Calculated properties

At the SOGGA level, MgSnSe2 (space group R-3m) (at 2 GPa) shows a volume of 22.5 Å³ per atom.
According to DFT (LDA), SrRh₂SiAs (space group I4mm) has a volume of 17.5 Å³ per atom.
At the DFT (r2SCAN) level, rock-salt ZrC (space group Fm-3m) shows a volume of 13.1 Å³ per atom. Experimentally, it has a volume of 12.98 Å³/atom (298 K, diffraction).
At the hybrid DFT (HSE06) level, Ga4AlP2Bi2Sb (space group Cm) shows a volume of 26.2 Å³ per atom.
According to DFT-PBEsol, Zn₂GeSiN₄ (space group Pm) has a volume of 11.0 Å³ per atom.
At the DFT-PBEsol level, In₃AlP₃Sb (space group R3m) shows a volume of 26.1 Å³ per atom.
According to r²SCAN+D3(BJ), Ga₂TeS (space group P6₃mc) (P = 2 GPa) has a volume of 24.4 Å³ per atom.
According to WC, ZnCd₄SSe₄ (space group Imm2) has a volume of 26.5 Å³ per atom.
At the SevenNet-0 (machine-learned potential) level, Cs₃SO₄F (space group P4̄3m) shows a volume of 23.8 Å³ per atom.
At the PET-OMat-S (machine-learned potential) level, PbSnSeTe (space group Pmm2) shows a volume of 31.9 Å³ per atom.
At the PET-MAD-S 1.6 (machine-learned potential) level, NaF₃ (space group R3̄m) shows a volume of 11.8 Å³ per atom.
At the DFT-PBEsol level, Li2S (space group Pnma) shows a volume of 14.0 Å³ per atom. In the lab, Li2S (Fm-3m) shows a volume of 15.62 Å³/atom (diffraction).
At the DFT (r2SCAN) level, Sr₄Sc₄In₃Ga (space group I4mm) shows a volume of 31.5 Å³ per atom.
At the MACE-MPA-0 (machine-learned potential) level, K₆B₂As₃P (space group P1) shows a volume of 30.6 Å³ per atom.
At the MACE-MPA-0 (machine-learned potential) level, Sr₂ThCu₂S₅ (space group C2/m) shows a volume of 22.8 Å³ per atom.
At the PET-OMAD-S (machine-learned potential) level, Ti₃GaB (space group Cmcm) shows a volume of 14.5 Å³ per atom.
According to DFT (r2SCAN), BaZnGa (space group P-6m2) has a volume of 28.6 Å³ per atom.
At the r²SCAN+rVV10 level, TaNbB₄ (space group Pmmm) (1:1 superlattice) shows a volume of 9.2 Å³ per atom.
At the rev-vdW-DF2 level, Ti₂Ir (space group I4/mmm) shows a volume of 15.2 Å³ per atom.
At the DFT-PBEsol level, VMoN (space group P4/nmm) shows a volume of 10.8 Å³ per atom.
According to PET-OMat-S (machine-learned potential), MgGa2Te4 (space group P-42m) has a volume of 33.3 Å³ per atom.
According to DFT-PBEsol, MoP (space group P6̄m2) has a volume of 14.1 Å³ per atom. In the lab, MoP (P-6m2) shows a volume of 14.35 Å³/atom (diffraction).
According to DFT-PBEsol, Y₂RuNi (space group P4/mmm) has a volume of 18.7 Å³ per atom.
At the PET-OMAD-S (machine-learned potential) level, Mg₂AuAg (space group Fm3̄m) (starting from the Fm-3m structure) shows a volume of 17.4 Å³ per atom.